DFT results

In experiments on Pb5Ge3O11 (P3), the C33 is 94.2 GPa (298 K, ultrasonic), the C44 is 22.4 GPa (298 K, ultrasonic pulse superposition) and the C66 is 21.3 GPa (298 K, ultrasonic pulse superposition). revPBE predicts that lead germanate (Pb5Ge3O11) in P3, #143 has a C33 of 48.2 GPa, a C44 of 14.1 GPa and a C66 of 16.6 GPa. HSE06+D3 gives trogtalite (cobalt diselenide) (remark: D3 may have made this false) a Co spin moment of 1.14 Bohr magnetons. In the lab, CaSi2B2O8 (Pnma) shows a volume of 10.46 Å³/atom (diffraction). HSEsol predicts that CaSi2B2O8 in Pnma, #62 has an average volume per atom of 10.3 Å³/atom. Experiment gives PtGe (Pnma) a volume of 16.14 Å³/atom (diffraction). PBE0 gives orthorhombic platinum monogermanide an average volume per atom of 16.3 Å³/atom. OFR2 predicts that spinel cadmium chromium selenide has a Cr spin moment of 2.81 Bohr magnetons. Measurements on SrAuSi3 (I4mm) find a = 4.409, c = 9.947 Å. SCAN gives SrAuSi3 in I4mm an a-axis lattice constant of 4.389 Å and a c-axis lattice parameter of 9.811 Å. HSE06+D3 predicts that Re2C in P63/mmc has a C33 of 1130 GPa, a C44 of 313 GPa and a C66 of 304 GPa. In experiments on YS (Fm-3m), the bulk modulus is 93 GPa (powder, high-pressure energy-dispersive XRD). PET-OMat, Reuss's bound at 300 K, on a structure that the potential relaxed and DFT didn't predicts that rock-salt YS in Fm-3m has a bulk modulus of 85 GPa. In experiments on Al2O3 (R-3c), the shear modulus is 145 GPa (α, sapphire, single crystal), the Young's modulus is 379 GPa (ceramic, 99.5% alumina), the Poisson's ratio is 0.23 (α), the C11 is 494 GPa (sapphire, single crystal), the C12 is 164 GPa (corundum, single crystal, 293 K, ultrasonic) and the C13 is 111 GPa (trigonal (-3m), single crystal). rev-vdW-DF2 predicts that α-aluminum oxide in R-3c, #167 has a shear modulus of a randomly oriented polycrystal of 153 GPa, an isotropic Young's modulus of 378 GPa, a polycrystalline Poisson's ratio ν of 0.236, a C11 of 464 GPa, a C12 of 152 GPa and a C13 of 113 GPa. Measurements on RbMnF3 (Pm-3m) find a refractive index of 1.483. revPBE+D3 gives cubic rubidium manganese fluoride (remark: of the electrons alone, at long wavelengths) an optical index n of 1.61 and a n_max − n_min of 0.000. When Cs2Hg6S7 (P42nm) is measured, the band gap is 1.64 eV (direct). hybrid DFT (HSE06) predicts that Cs2Hg6S7 in P42nm, #102 (after r2SCAN+rVV10 structural relaxation) has a calculated band gap of 1.55 eV. Measurements on Cr5B3 (I4/mcm) find a formation enthalpy of -248.9 kJ/mol (tetragonal, 298 K). revPBE gives Cr5B3 in I4/mcm, #140 an E_f of -0.41 eV per atom.